BaHfBi2 [R-3m] was studied in optB88-vdW, where its cell volume per atom equals 34 Å³/atom.
Within GFN1-xTB (tight binding), Ti6C [P-31m, No. 162] is found to have a cell volume per atom of 16 Å³/atom.
ScIrGa2 [Cmcm] (at 3 GPa) was studied in GGA-PBEsol, where its cell volume per atom equals 16 Å³/atom.
Within EAM (force field), Zr2CoNi [P2_1/m, No. 11] (+1% biaxial strain parallel to (001)) (remark: doubtful: it relaxed to a cell whose proportions differ from the given one's by over 8%) is found to have a cell volume per atom of 16 Å³/atom.
AlTi [Cmme, No. 67] was studied in LDA, where its cell volume per atom equals 16 Å³/atom.
Within GGA-PBEsol, Ba3Bi2O8 [R-3m] is found to have a cell volume per atom of 18 Å³/atom.
Within MACE-MPA-0 (machine-learned potential), BaLa2Se3 [P-3m1, No. 164] is found to have a cell volume per atom of 31 Å³/atom.
Within MACE-MPA-0 (machine-learned potential), HfNi6Ge [P-6m2, No. 187] is found to have a cell volume per atom of 12 Å³/atom.
Within r²SCAN, AgMg3Zn2 [Amm2, No. 38] is found to have a cell volume per atom of 18 Å³/atom.
Within optPBE-vdW, SiGeC2 [Ama2, No. 40] is found to have a cell volume per atom of 15 Å³/atom.
RuWO4 [I4_1md, No. 109] was studied in r²SCAN, where its cell volume per atom equals 11 Å³/atom.
Within GGA-PBEsol, Cd3S2Se [R3m, No. 160] is found to have a cell volume per atom of 26 Å³/atom.
AgAlSe2 [P-4m2, No. 115] (+1.5% biaxial strain parallel to (001)) was studied in GGA-PBEsol, where its cell volume per atom equals 24 Å³/atom. In the lab, unstrained AgAlSe2 (I-42d) shows a volume of 23.83 Å³/atom (diffraction).
TaMoN [P4/nmm, No. 129] was studied in MACE-MPA-0 (machine-learned potential), where its cell volume per atom equals 12 Å³/atom. In the lab, it shows a volume of 12.34 Å³/atom (diffraction).
Within TM, Mn2FeSn [F-43m, No. 216] is found to have a cell volume per atom of 14 Å³/atom.
CsAlTe2 [C2/c, No. 15] was studied in r2SCAN+rVV10, where its cell volume per atom equals 40 Å³/atom.